Mg2NiH4 (C2/m): theory against experiment

Volume. Experiment gives 9.81 Å³/atom (diffraction). Calculations give 9.22 Å³/atom with r²SCAN.